(C6H8N4)Cl2 (C2/m): theory against experiment

Volume. Calculations give 10.98 Å³/atom with r²SCAN+rVV10. Experiment gives 11.60 Å³/atom (293 K, diffraction).